Simulation summary

compound; space group; case; functional; result; expt.
monoclinic C2H4O2SSe; Pc; -; HSE06+D3(BJ); "calculated smallest direct gap 4.557 eV; hole mass (harmonic mean over directions) 1.565 m_e"; -
monoclinic Cs2HgSe2; C2/m; -; r2SCAN0; calculated smallest direct gap 3.456 eV; Cs2HgSe2 (Pbam): optical gap = 3.0 eV (at an unstated temperature, by diffuse reflectance, on a powder)
tetragonal Sr4Bi2S; I4/mmm; -; HSE06 hybrid DFT; "calculated smallest direct gap 0.846 eV; hole mass (harmonic mean over directions) 0.208 m_e"; -
monoclinic Cu2CdIn2Se5; Cm; -; PBE0; calculated smallest direct gap 1.237 eV; -
A-La2O3; -; sheared by +3.6% between the [0001] and [1-100] axes; DD-PBE0; calculated smallest direct gap 5.818 eV; La2O3 (C-form, Ia-3): optical gap = 5.6 eV (film, onset of strong absorption, UV absorption edge)
Al5GaN5As; P1; +1.2% biaxial strain in the (001) plane; DFT (PBEsol); calculated smallest direct gap 0.828 eV; -
C7H7ClO4; P-1; -; HSE06+D3(BJ); calculated smallest direct gap 3.940 eV; -
tetragonal Al4P3Bi; I-42m; -; DD-RSH-CAM; calculated smallest direct gap 1.568 eV; -
pyrite-type SiN2; -; uniaxial strain ∥ [001]: -1.2%; r2SCAN+rVV10; calculated smallest direct gap 6.436 eV; -
tetragonal ScAl2Ga2N5; I-4m2; -1% (001) biaxial strain; DFT (PBEsol); calculated smallest direct gap 2.404 eV; -
monoclinic CaNaAuGeS4; C2; keeping the CaAgAuGeS4 lattice; HSE06 hybrid DFT; calculated smallest direct gap 2.276 eV; -
Sn2SeTe; -; 2D sheet; r2SCAN meta-GGA; calculated smallest direct gap 0.770 eV; -